face-centered cubic protactinium was studied in r²SCAN, where its volume equals 25.1 Å³ per atom. In experiments on Pa (I4/mmm), the volume is 24.94 Å³/atom (diffraction).
AlF5Mn (space group Cmcm, no. 63) was studied in r²SCAN, where its volume equals 12.0 Å³ per atom. When it is measured, the volume is 12.03 Å³/atom (diffraction).